* antiperovskite Ti3InC in Pm-3m: PET-OMAD-S (machine-learned potential) ν$_{VRH}$ 0.272, longitudinal sound speed in the polycrystalline material 6.447 km/s, transverse sound velocity v$_t$ of the polycrystalline aggregate 3.610 km/s, Debye characteristic temperature from elastic data 487.2 K
* cubic Na$_4$Br$_3$I in Pm$\bar{3}$m: PBEsol ν$_{VRH}$ 0.268, longitudinal sound speed in the polycrystalline material 3.179 km/s, transverse sound velocity v$_t$ of the polycrystalline aggregate 1.790 km/s, Debye characteristic temperature from elastic data 195.6 K
* cubic NbOsAs in F$\bar{4}$3m: HSE12 ν$_{VRH}$ 0.327, longitudinal sound speed in the polycrystalline material 5.572 km/s, transverse sound velocity v$_t$ of the polycrystalline aggregate 2.824 km/s, Debye characteristic temperature from elastic data 363.2 K
* cubic Sc$_3$AlPb in Pm$\bar{3}$m: LDA ν$_{VRH}$ 0.253, longitudinal sound speed in the polycrystalline material 4.425 km/s, transverse sound velocity v$_t$ of the polycrystalline aggregate 2.545 km/s, Debye characteristic temperature from elastic data 288.6 K
* cubic Sr$_8$RuPt$_3$ in Pm$\bar{3}$m: HSE06 ν$_{VRH}$ 0.327, longitudinal sound speed in the polycrystalline material 2.964 km/s, transverse sound velocity v$_t$ of the polycrystalline aggregate 1.504 km/s, Debye characteristic temperature from elastic data 155.6 K
* cubic AlVO$_4$ in F$\bar{4}$3m: PBEsol ν$_{VRH}$ 0.394, longitudinal sound speed in the polycrystalline material 8.376 km/s, transverse sound velocity v$_t$ of the polycrystalline aggregate 3.507 km/s, Debye characteristic temperature from elastic data 427.2 K
* cubic LaCu$_3$B in Pm$\bar{3}$m: PBEsol ν$_{VRH}$ 0.371, longitudinal sound speed in the polycrystalline material 4.602 km/s, transverse sound velocity v$_t$ of the polycrystalline aggregate 2.082 km/s, Debye characteristic temperature from elastic data 284.6 K
* pyrite-type MgSe2 in Pa-3: PBEsol ν$_{VRH}$ 0.267, longitudinal sound speed in the polycrystalline material 4.569 km/s, transverse sound velocity v$_t$ of the polycrystalline aggregate 2.576 km/s, Debye characteristic temperature from elastic data 304.0 K
* cubic Ca$_3$InN in Pm$\bar{3}$m: LDA ν$_{VRH}$ 0.219, longitudinal sound speed in the polycrystalline material 5.436 km/s, transverse sound velocity v$_t$ of the polycrystalline aggregate 3.260 km/s, Debye characteristic temperature from elastic data 380.4 K
* cubic Sr$_2$ScAlO$_6$ in Fm$\bar{3}$m: PBEsol ν$_{VRH}$ 0.307, longitudinal sound speed in the polycrystalline material 7.079 km/s, transverse sound velocity v$_t$ of the polycrystalline aggregate 3.739 km/s, Debye characteristic temperature from elastic data 541.2 K
* B2 CsI, under 1 GPa pressure: r²SCAN ν$_{VRH}$ 0.260, longitudinal sound speed in the polycrystalline material 2.538 km/s, transverse sound velocity v$_t$ of the polycrystalline aggregate 1.446 km/s, Debye characteristic temperature from elastic data 133.7 K; vs experiment: CsI (CsCl structure, Pm-3m) at ambient pressure: transverse speed of sound 1.267 km/s (polycrystal, derived from elastic constants and density, VRH average); CsI (CsCl type, Pm-3m) at ambient pressure: longitudinal speed of sound 2.225 km/s (286 K, Hill average from single-crystal constants, ultrasonic pulse); CsI (Pm-3m) at ambient pressure: Poisson's ratio 0.265 (isotropic value compiled from measured elastic data), Debye temperature 115 K (from elastic constants)
* cubic FeSi in Pm$\bar{3}$m: r²SCAN ν$_{VRH}$ 0.291, longitudinal sound speed in the polycrystalline material 8.058 km/s, transverse sound velocity v$_t$ of the polycrystalline aggregate 4.372 km/s, Debye characteristic temperature from elastic data 670.7 K; vs experiment: FeSi (P213): Debye temperature 515 K (calorimetric)
* SrAlF6 in Fm-3m: LDA ν$_{VRH}$ 0.368
* orthorhombic Mo$_2$RuCu in Cmmm: PBEsol ν$_{VRH}$ 0.317, longitudinal sound speed in the polycrystalline material 6.251 km/s, transverse sound velocity v$_t$ of the polycrystalline aggregate 3.237 km/s, Debye characteristic temperature from elastic data 449.2 K
* L12 ScAl$_3$: PET-OMAD-S (machine-learned potential) ν$_{VRH}$ 0.200, longitudinal sound speed in the polycrystalline material 7.310 km/s, transverse sound velocity v$_t$ of the polycrystalline aggregate 4.476 km/s, Debye characteristic temperature from elastic data 573.8 K; vs experiment: Poisson's ratio 0.201
* cubic PbNbO$_3$ in Pm$\bar{3}$m: HSE06 ν$_{VRH}$ 0.435